| Formula | Symmetry | System | Theory | Remark | Result | experiment |
|---|---|---|---|---|---|---|
| rhombohedral magnesium hafnate | R3c | - | HSE06@PBE | - | theoretical band gap 6.86 eV | - |
| TaNbC | P3m1 | Cr substituting for Nb, 1 in 9 | DFT (PBE) | - | density of states within about 0.4 eV of the Fermi level 0.407 states/eV per atom | - |
| Zn2PI | R3m | sheet, 2 layers | DFT-LDA | - | theoretical band gap 0.88 eV | - |
| FeNi2GaN | P4/mmm | - | DFT-LDA | doubtful: it includes the strain energy of another functional's geometry | energy of mixing from Fe3GaN and Ni3GaN in the Pm-3m structure 11.60 meV/atom | - |
| rhombohedral WSSe | R3m | 2D sheet, 3L | DFT (PBE) | - | hole mass (harmonic mean over directions) 0.851 m_e | - |
| MgCuAl2 | - | film with its surfaces parallel to the (001) planes, thickness ~11 Å, In replacing the outermost Al atoms | DFT-LDA | doubtful | density of states within about 0.2 eV of the Fermi level 0.459 states/eV per atom | - |
| monoclinic Rb2Mg8YLuSb8 | C2/m | - | DFT (PBEsol) | - | density 4.594 g/cm³; mean distance to the nearest neighbour 2.907 Å; lattice constant a 15.22 Å; lattice constant b 9.316 Å; lattice constant c 11.07 Å; β of the conventional cell 132.4 ° | - |
| monoclinic indium tantalate | - | - | DFT (PBEsol) | - | lattice constant a 4.841 Å; lattice constant b 5.808 Å; lattice constant c 5.169 Å; density 8.223 g/cm³; mean distance to the nearest neighbour 1.967 Å; β of the conventional cell 91.27 ° | a = 4.826, b = 5.775, c = 5.155 Å (wolframite, powder XRD, on the paper's own axes) |
| monoclinic In6TeSe2S3 | Cm | 2D sheet, 1-layer | PBE+D4 | doubtful | electron affinity 4.58 eV | - |
| monoclinic ordered YSc1.5In0.5N3 | Cm | - | PET-OMAD-S (machine-learned potential) | - | shear modulus (Hill average) 116.4 GPa; Young's modulus (Hill average) 286.4 GPa; Poisson's ratio (Hill average) 0.230; longitudinal speed of sound in a polycrystal 7.646 km/s; transverse speed of sound in a polycrystal 4.527 km/s; elastic Debye temperature 644.0 K | - |
| trigonal MoSiC2 | P3m1 | - | PET-MAD-S 1.6 (machine-learned potential) | - | volume 11.6 Å³/atom | - |
| tetragonal ordered Zr0.25Ti0.75O2 | I-42m | - | DFT (PBE) | - | formation energy -3.04 eV/atom | - |
| GaAl2N3 | Imm2 | (010) surface, 9.4 Å film | DFT (PBEsol) | - | mean distance to the nearest neighbour 1.859 Å; distance between the film's outermost nuclei 7.894 Å; shortest distance between two atoms 1.791 Å | - |
| In3P2As | P3m1 | (11-20) surface, 8.3 Å film | HSE06@PBE | - | electron affinity 3.65 eV | - |
| lautite (CuAsS) | - | (100) face, film thickness 16.9 Å | r2SCAN+SOC | - | theoretical band gap 0.18 eV | - |
| Ag3In | P-3m1 | (10-10) surface, 7.8 Å film | rev-vdW-DF2 | - | density of states within about 0.2 eV of the Fermi level 0.348 states/eV per atom | - |
| fcc iridium(111) surface | - | film thickness 11.2 Å | BLYP | doubtful: it includes the strain energy of another functional's geometry | surface energy 1.50 J/m2 | - |
| monoclinic ordered Hf0.25Zr0.25Ti0.5N | C2/m | neutral Hf vacancy, periodic cell with 32 atoms | r2SCAN meta-GGA | - | density of states within about 0.4 eV of the Fermi level 0.313 states/eV per atom | - |
| tungsten disulphide | - | Br substitutional on S in a sheet, 1/24 substitution | DFT-LDA | doubtful | work function 4.34 eV | - |
| Ba3CdFe2O6 | C2/m | - | DFT (PBE) | - | density 6.188 g/cm³; mean distance to the nearest neighbour 2.179 Å; lattice constant a 9.592 Å; lattice constant b 5.877 Å; lattice constant c 7.001 Å; β of the conventional cell 95.38 ° | - |
| monoclinic lithium metatitanate | C2/c | - | rigid-ion Morse (force field) | - | volume 8.9 Å³/atom | - |
| orthorhombic In2AlP2As | Imm2 | - | DFT (PBE) | - | formation energy -0.34 eV/atom | - |
| MgPd5P | P4/mmm | neutral Mg-on-Pd antisite (12-fold site), 28-atom cell, from the pure elements | DFT (PBE) | doubtful: it includes the strain energy of another functional's geometry | formation energy -0.06 eV | - |
| tetragonal ordered CsI0.5Br0.5 | P4/mmm | Te substitutional on Br, 1/8 substitution | DFT (PBEsol) | doubtful | largest spin moment on one atom 0.419 μB | - |
| monoclinic RuCoNi | P2_1/m | - | vdW-DF | - | theoretical band gap 0.00 eV | - |
| tetragonal Ti2Cu(001) surface | I4/mmm | film thickness 21.2 Å | MACE-MPA-0 (machine-learned potential) | - | surface energy 2.22 J/m2 | - |
| cubic gallium(III) phosphide(110) surface | - | film thickness 11.5 Å | PET-OMat-S (machine-learned potential) | - | surface energy 0.75 J/m2 | surface energy = 1.5 J/m² (single crystal, (110) face, indentation bend fracture) |
| beta-Y2Si2O7 | C2/m | - | DFT (PBE) | - | volume 13.3 Å³/atom | volume = 12.91 Å³/atom (100 K, diffraction) |
| trigonal CdZn2Se3(11-20) surface | P3m1 | film thickness 6.2 Å | DFT (PBE) | - | surface energy 0.29 J/m2 | - |
| trigonal ordered Mg0.5Zn0.5O | P3m1 | neutral O vacancy (next to 1 Mg and 3 Zn), periodic cell with 36 atoms | DFT (PBEsol) | - | theoretical widest gap near the Fermi level 2.057 eV; theoretical gap between filled and empty levels 2.057 eV | Mg0.5Zn0.5O (alloy): band gap = 4.5 eV (film) |
| Nb2CSn MAX phase | P6_3/mmc | - | DFT (PBEsol) | - | density of states within about 0.4 eV of the Fermi level 0.491 states/eV per atom | - |
| PdNi | C2/m | - | DFT (PBEsol) | - | lattice constant a 8.779 Å; lattice constant b 2.662 Å; lattice constant c 4.440 Å; β of the conventional cell 103.4 ° | - |